formula; symmetry; functional; result; experiment
Rb2MnGeS4; Fddd; HSE06 hybrid DFT; calculated smallest valence-to-conduction band separation at the same k-point 3.17 eV; -
rocksalt RbI; -; r2SCAN+rVV10; "calculated smallest valence-to-conduction band separation at the same k-point 4.43 eV; calculated band gap with SOC 4.12 eV"; band gap = 6.1 eV (rocksalt), band gap = 6.24 eV (from Wannier series limit, n=1 and 2 lines, optical exciton series)
NaGdTi2O6; Pmn21; HSE06 hybrid DFT; calculated smallest valence-to-conduction band separation at the same k-point 4.06 eV; -
C17H15BrOS; P21; r2SCAN+rVV10; calculated smallest valence-to-conduction band separation at the same k-point 2.75 eV; -